Computed values

At the rev-vdW-DF2 level, ScTeCl (space group Pmmn) (remark: without LO-TO splitting) shows a maximum zone-center phonon frequency (no LO-TO splitting) of 289 cm^-1.

At the DFT (r2SCAN) level, Pb2CuReO6 (space group Fm-3m) shows a calculated electronic band gap of 0.00 eV.

According to PBEsol+DMFT, MgFeSn2O6 (space group R3) has a maximum long-time d-shell magnetic moment in the paramagnetic phase of 3.863 μB and an instantaneous d-shell moment (maximum over sites) of 3.882 μB.

At the hybrid DFT (HSE06) level, RbAgPtF6 (space group P312) (remark: doubtful) shows a CBM effective mass of 4.89 m_0.

In the lab, La2MoO6 (I-42m) shows a band gap of 3.65 eV (powder, absorption edge from reflection spectrum). According to B3PW91, La2MoO6 (space group I-42m) has a calculated lowest direct band-gap energy E_dir of 5.356 eV.

At the DFT (PBEsol) level, LaRhAuGa2 (space group P4/nmm) shows an average DOS within approximately ±0.2 eV of the Fermi level of 0.784 states/eV per atom.

At the v2-sregTM level, GeBi4STe6 (space group P-3m1) shows a calculated electronic band gap of 0.54 eV.

At the PBEsol+DMFT level, Fe4Ir2GaGe (space group P-4m2) shows a calculated electronic band gap of 0.00 eV.

When ScN (B1, Fm-3m) is measured, the density is 4.21 g/cm³. At the DFT (r2SCAN) level, ScN (space group P42/mnm) shows a density ρ of 3.280 g cm⁻³, an average nearest-neighbor distance ⟨dNN⟩ of 2.098 Å, a unit-cell parameter a of 5.767 Å, a c-axis lattice parameter of 3.590 Å and a ⟨dNN⟩ (Sc site, 4-fold coordination) of 2.107 Å.

At the DFT (PBEsol) level, Cs2Sr2PAs (space group P4mm) (-2.25% biaxial strain in the (001) plane) shows a calculated electronic band gap of 1.27 eV.

At the GAM level, ZrMoSn2S8 (space group C2/m) (+2.4% uniaxial strain along [100]) shows an average DOS within approximately ±0.4 eV of the Fermi level of 0.473 states/eV per atom.

At the hybrid DFT (HSE06) level, NbW2Mo8 (space group C2/m) (-2.4% biaxial strain in the (010) plane, other dimensions held) shows a calculated electronic band gap of 0.00 eV.

At the SevenNet-l3i5 (machine-learned potential) level, Zr3AlO (space group Cmcm) (+0.5% biaxial strain in the (001) plane) shows a mean atomic volume of 18.0 Å³/atom.

According to DFT (PBEsol), NbNi6Si (space group P4/mmm) has a density ρ of 8.807 g cm⁻³, an average nearest-neighbor distance ⟨dNN⟩ of 2.470 Å, a unit-cell parameter a of 3.568 Å, a c-axis lattice parameter of 7.008 Å and a ⟨dNN⟩ (Nb site, 12-fold coordination) of 2.541 Å.

At the DFT (r2SCAN) level, KRbLiHgF6 (space group P42/mmc) shows an average DOS within approximately ±0.4 eV of the Fermi level of 0.453 states/eV per atom and a ΔE relative to the F-43m configuration of -1.227 meV per atom.

According to hybrid DFT (HSE06), alpha-Ga2O3 (+2.25% shear strain between [0001] and [11-20]) has an average nearest-neighbor distance ⟨dNN⟩ of 1.921 Å, a distance from oxygen to the closest atom in its first coordination shell of 1.916 Å and a longest O–X distance (X = first-shell neighbor) of 2.109 Å.

According to rigid-ion Morse (force field), ilmenite-type ZnGeO3 (-0.75% biaxial strain in the (11-20) plane) has a mean atomic volume of 9.6 Å³/atom.

According to DFT (r2SCAN), Pb2Zn3S5 (space group R3m) (at 6 GPa) has a mean atomic volume of 22.4 Å³/atom.

At the rSCAN level, Hf3Zr3CoSb2 (space group P-62m) shows a mean atomic volume of 20.7 Å³/atom.

At the DFT (PBEsol) level, Cd6TeS5 (space group P31m) shows a CBM effective mass of 0.10 m_0.

At the MACE-MPA-0 (machine-learned potential) level, FePtCu2 (space group I-4m2) shows a lowest zone-center optical phonon frequency (negative if imaginary) of 119.6 cm^-1.

At the hybrid DFT (HSE06) level, Ca3SO6 (space group R-3) (remark: doubtful) shows a hole effective mass mh* harmonically averaged over directions of 2.368 m_0.

At the HSE06+D3 level, C9H3Cl2NO2S (space group C2/c) (at 4.5 GPa) shows a calculated electronic band gap of 3.63 eV.

At the DFT (r2SCAN) level, CaReF6 (space group R-3m) shows a mean atomic volume of 12.6 Å³/atom.

According to SevenNet-0 (machine-learned potential), W3C2 (space group Cmcm) has a ΔEf of -0.09 eV atom⁻¹.

At the SevenNet-l3i5 (machine-learned potential) level, Ag5SbO4S (space group P4/nmm) shows a lowest zone-center optical phonon frequency (negative if imaginary) of 31.53 cm^-1.

According to DFT (r2SCAN), BaTiAs2O8 (space group P-3) (+4.5% biaxial strain in the (0001) plane, other dimensions held) has a strain energy of 14.68 meV per atom and a mean biaxial stress (tension positive) of 3.654 GPa.

At the DFT (r2SCAN) level, RhNi4 (space group I4/mmm) shows an average DOS within approximately ±0.2 eV of the Fermi level of 1.124 states/eV per atom, a spin polarization around the Fermi energy of -69.76 %, a GH of 109.3 GPa, a VRH Young's modulus of 281.8 GPa, a C11 of 385.0 GPa and a C12 of 116.8 GPa.

At the r²SCAN+rVV10 level, HfNbSe3Te (space group Pm) shows an average DOS within approximately ±0.4 eV of the Fermi level of 0.472 states/eV per atom.

According to DFT (r2SCAN), Sr4Al5Ga (space group Amm2) has a mean atomic volume of 30.0 Å³/atom.

According to DFT (PBEsol), NbMnRuGa (space group F-43m) (-4.5% biaxial strain in the (001) plane, other dimensions held) has a μ_orb of the most magnetic element of 0.028 μB, a strain energy of 101.5 meV per atom and a mean biaxial stress (tension positive) of -28.89 GPa.

At the r²SCAN-L level, BaAl2B2O7 (space group Cmcm) (remark: doubtful: it includes the strain energy of another functional's geometry) shows a ΔEf of -2.97 eV atom⁻¹.